crystal; space group; case; method; theoretical band gap [eV]; observed
monoclinic SSe3TiZr; Pm; uniaxially strained by +0.5% along [001]; HSE; 0.49; -
triclinic Ba2Na2O2S4U; P-1; [001] axis strained by +3.6%, remaining dimensions unchanged; TASK; 1.79; -
c-zirconium dioxide; -; -; LC-ωPBE; 10.57; band gap = 5.8 eV (cubic fluorite, indirect)
Ga3Se2S; P3m1; -; M08-HX; 3.92; -
tetragonal MgN4SrTi2; P4mm; -; HSE12s; 2.04; -
cubic GeMn3; Pm-3m; [001] axis strained by +3%, remaining dimensions unchanged; PBEsol+DMFT; 0.00; unstrained GeMn3 (phase not stated): band gap = 0 eV (a metal, no gap)
trigonal Ga3In5Se4Te4; P3m1; at 2 gigapascals; B1WC; 0.61; -
orthorhombic AgIn2NaTe4; Fmm2; -; B3PW91; 1.41; -
monoclinic AsAuSe; P2_1/m; -; mBEEF; 0.00; -
rhombohedral yttria; R-3c; -; r²SCAN; 5.06; Y2O3 (Ia-3): band gap = 5.6 eV (approximate)
cubic Cs2F6NNa; Fm-3m; -; HSE; 4.22; -
monoclinic BrGaN; C2/m; -; HSE; 3.30; -
monoclinic HgMgTe2; C2/c; -; SCAN+rVV10; 1.65; -
trigonal Hf2S2Se4Sn; P3m1; -; r2SCAN+D3(BJ); 0.70; -
orthorhombic C4H3F2N; Pbca; at 1 gigapascals; HSE06+D3(BJ); 4.61; -
orthorhombic As2MoTi; Pmc2_1; -; WC; 0.00; -
rock-salt indium(III) phosphide; Fm-3m; at 1 gigapascals; rSCAN; 0.00; InP (sphalerite, F-43m) at ambient pressure: band gap = 1.35 eV (at Γ)
tetragonal zirconium titanate; P-42_1m; uniaxially strained by +1% along [001]; GW (G₀W₀@r2SCAN); 3.84; unstrained ZrTiO4 (alloy, Pbcn): band gap = 3.65 eV (diffuse reflectance at room temperature)
monoclinic Al2As3Na2; P2_1/c; ε_biax = -2.4% in the (010) plane; HISS; 2.15; -
monoclinic SeTe5Y4; C2/m; -; r2SCAN-L; 0.00; -
C12H9NOS2; P21/c; -; r²SCAN; 2.82; -
monoclinic Ga3Te4; C2/m; -; rMS-RPBEl; 0.00; -
orthorhombic tungsten diarsenide; Cmc2_1; uniaxially strained by -1% along [001]; GGA-PBEsol; 0.00; -
MgZrF6; P4/mmm; +1.6% biaxial strain in the (001) plane; PBE0; 2.59; -